Simulation summary

With r2SCAN, we obtain for palladium at the nickel position in LiZrNiIn (F$\bar{4}$3m) (1 of 8 replaced) a lattice constant a of 6.340 Å, a mean distance from the doped site to its 8 nearest neighbours of 2.797 Å and a change in volume per atom of 1.254 %.
With PBEsol, we obtain for nickel at the platinum position (site 2 of 2) in FeRh$_{5}$Pt$_{4}$ (P4/mmm) (dopant: Ni, 12.5%) (remark: not the ground state) a lattice constant a of 2.695 Å, a lattice constant c of 18.82 Å, a mean distance from the doped site to its 12 nearest neighbours of 2.664 Å and a change in volume per atom of -1.492 %.
With r2SCAN, we obtain for antimony at the tellurium position in ordered PbSe$_{0.75}$Te$_{0.25}$ (Cmmm) (1 of 4 replaced) a lattice constant a of 8.853 Å, a lattice constant b of 12.54 Å, a lattice constant c of 4.405 Å, a mean distance from the doped site to its 6 nearest neighbours of 3.123 Å and a change in volume per atom of -0.761 %.
Calculations on ordered GaAs$_{0.875}$Sb$_{0.125}$ (Pm) with r2SCAN yield a lattice constant a of 9.646 Å, a lattice constant b of 4.039 Å and a lattice constant c of 9.648 Å.
With r2SCAN, we obtain for Mg2PN3 (Cmc21) a lattice constant a of 9.723 Å, a lattice constant b of 5.653 Å and a lattice constant c of 4.707 Å. Experiment gives Mg2PN3 (Cmc21) a = 9.759, b = 5.635, c = 4.743 Å (diffraction, on the paper's own axes).
Calculations on La$_{3}$Bi$_{2}$S (P$\bar{3}$m1) with r2SCAN yield a lattice constant a of 4.532 Å and a lattice constant c of 11.08 Å.
With r2SCAN, we obtain for gold at the ruthenium position in YRuP (P$\bar{6}$2m) (1 of 9 replaced) a lattice constant a of 6.794 Å, a lattice constant c of 3.895 Å, a mean distance from the doped site to its 12 nearest neighbours of 2.950 Å and a change in volume per atom of 1.577 %.
With HSE06, we obtain for selenium at the iodine position (site 1 of 2) in RbKSr$_{2}$I$_{6}$ (R3) (1 of 18 replaced) a lattice constant a of 8.747 Å, a lattice constant c of 22.46 Å, a mean distance from the doped site to its 4 nearest neighbours of 3.425 Å and a change in volume per atom of -0.658 %.
Calculations on titanium at the iron position (next to 4 Fe and 4 Ga) in D03 Fe$_{3}$Ga (Fm$\bar{3}$m) (1 of 24 replaced) with PBEsol yield a lattice constant a of 5.688 Å, a mean distance from the doped site to its 8 nearest neighbours of 2.528 Å and a change in volume per atom of 1.141 %.
With PBEsol, we obtain for tantalum at the scandium position in ScCo$_{2}$Sn (Fm$\bar{3}$m) (1 of 8 replaced) a lattice constant a of 6.119 Å, a mean distance from the doped site to its 8 nearest neighbours of 2.575 Å and a change in volume per atom of 0.031 %.
Calculations on Sr$_{6}$Ru$_{3}$O$_{14}$ (P3) with r2SCAN (remark: not the ground state) yield a lattice constant a of 8.894 Å and a lattice constant c of 5.187 Å.
With r2SCAN, we obtain for Ti$_{6}$In$_{2}$O (P$\bar{3}$m1) a lattice constant a of 5.916 Å, a lattice constant c of 4.787 Å, a density of 6.098 g/cm³, a mean distance to the nearest neighbour of 2.294 Å and a shortest distance between two atoms of 2.112 Å.
With r2SCAN, we obtain for tantalum at the molybdenum position (next to 3 Mo, 1 Ti and 12 V) in TiV$_{8}$Mo$_{3}$ (P3m1) (1 of 9 replaced) a lattice constant a of 4.979 Å, a lattice constant c of 7.998 Å, a mean distance from the doped site to its 16 nearest neighbours of 2.937 Å and a change in volume per atom of 0.445 %.
Calculations on rhodium at the copper position in L12 AuCu$_{3}$ (Pm$\bar{3}$m) (dopant: Rh, 4.17%) with r2SCAN yield a lattice constant a of 3.743 Å, a mean distance from the doped site to its 12 nearest neighbours of 2.666 Å and a change in volume per atom of 0.648 %.
Calculations on Ca4MgGa3 (P4/mmm) with r2SCAN yield a lattice constant a of 5.286 Å and a lattice constant c of 7.302 Å.
Calculations on MgPd$_{9}$Cu$_{2}$ (P4/mmm) with r2SCAN yield a lattice constant a of 3.874 Å and a lattice constant c of 11.57 Å.
With r2SCAN, we obtain for Zr$_{4}$CoPd (P4/mcc) a lattice constant a of 6.493 Å, a lattice constant c of 5.469 Å, a density of 7.638 g/cm³, a mean distance to the nearest neighbour of 2.699 Å and a shortest distance between two atoms of 2.692 Å.
With r2SCAN, we obtain for gallium at the silicon position in Heusler MnCo$_{2}$Si (1 of 8 replaced) a lattice constant a of 5.595 Å, a mean distance from the doped site to its 8 nearest neighbours of 2.468 Å and a change in volume per atom of 0.513 %.
With r2SCAN, we obtain for orthorhombic dimolybdenum carbide a lattice constant a of 4.729 Å, a lattice constant b of 6.060 Å and a lattice constant c of 5.214 Å. Experiment gives it a = 4.733, b = 6.029, c = 5.205 Å (orthorhombic beta phase, 300 K, Pbcn setting, powder XRD, on the paper's own axes).
With HSE06, we obtain for Sc3InGaN5 (Imm2) a lattice constant a of 3.156 Å, a lattice constant b of 4.510 Å, a lattice constant c of 15.73 Å, a density of 5.776 g/cm³, a mean distance to the nearest neighbour of 2.198 Å and a shortest distance between two atoms of 2.136 Å.
Calculations on Cu substituting for Fe (site 1 of 2) in Fe3O4 (Amm2) (1 in 18) with r2SCAN yield a lattice constant a of 9.864 Å, a lattice constant b of 2.791 Å, a lattice constant c of 9.788 Å, a mean distance from the doped site to its 6 nearest neighbours of 2.158 Å and a change in volume per atom of 0.151 %.
Calculations on Rb2SeF4Br2 (I4/mmm) with r2SCAN yield a lattice constant a of 7.191 Å and a lattice constant c of 9.037 Å.
With r2SCAN, we obtain for magnesium at the indium position in cubic spinel cadmium indate (dopant: Mg, 25%) a lattice constant a of 9.092 Å, a mean distance from the doped site to its 6 nearest neighbours of 2.120 Å and a change in volume per atom of -3.551 %.
With PBEsol, we obtain for ScMnCo$_{2}$C (P4/mmm) a lattice constant a of 3.782 Å, a lattice constant c of 3.812 Å, a density of 6.995 g/cm³, a mean distance to the nearest neighbour of 2.051 Å and a mean distance from Co to its 2 nearest neighbours of 1.891 Å.
Calculations on Ca$_{2}$Ni (Pnma) with r2SCAN yield a lattice constant a of 6.003 Å, a lattice constant b of 3.992 Å, a lattice constant c of 14.56 Å, a density of 2.643 g/cm³, a mean distance to the nearest neighbour of 2.714 Å and a mean distance from Ni to its 2 nearest neighbours of 2.333 Å.
Calculations on Na2BaSiSe4 (I-42m) with HSE06 yield a lattice constant a of 7.447 Å, a lattice constant c of 8.158 Å, a density of 3.870 g/cm³, a mean distance to the nearest neighbour of 2.556 Å and a shortest distance between two atoms of 2.279 Å.
Calculations on bromine at the selenium position in Cu$_{2}$HfS$_{2}$Se (P$\bar{1}$) (1 of 4 replaced) with r2SCAN yield a lattice constant a of 3.752 Å, a lattice constant b of 6.953 Å, a lattice constant c of 9.568 Å, a mean distance from the doped site to its 6 nearest neighbours of 2.951 Å and a change in volume per atom of 1.815 %.
Calculations on ordered In$_{0.25}$Ga$_{0.75}$S (R3m) with r2SCAN+D3(BJ) yield a lattice constant a of 3.654 Å and a lattice constant c of 47.21 Å.
Calculations on AuInBi (C2/m) with r2SCAN yield a lattice constant a of 7.927 Å, a lattice constant b of 4.578 Å, a lattice constant c of 9.146 Å, a density of 10.89 g/cm³, a mean distance to the nearest neighbour of 2.830 Å and a mean distance from Bi to its 3 nearest neighbours of 2.952 Å.
With r2SCAN, we obtain for P substituting for S (site 2 of 3) in Cu3SbS4 (Pmn21) (1 in 16) a lattice constant a of 7.534 Å, a lattice constant b of 6.538 Å, a lattice constant c of 6.277 Å, a mean distance from the doped site to its 4 nearest neighbours of 2.284 Å and a change in volume per atom of -0.141 %.
With r2SCAN, we obtain for oxygen at the chlorine position (site 4 of 4) in Li$_{3}$CuCl$_{4}$ (R3m) (1 of 16 replaced) a lattice constant a of 3.788 Å, a lattice constant c of 37.40 Å, a mean distance from the doped site to its 4 nearest neighbours of 1.849 Å and a change in volume per atom of -3.286 %.
With HSE06, we obtain for cobalt at the indium position in IGZO (R3m) (1 of 4 replaced) a lattice constant a of 3.261 Å, a lattice constant c of 25.63 Å, a mean distance from the doped site to its 6 nearest neighbours of 1.982 Å and a change in volume per atom of -3.571 %.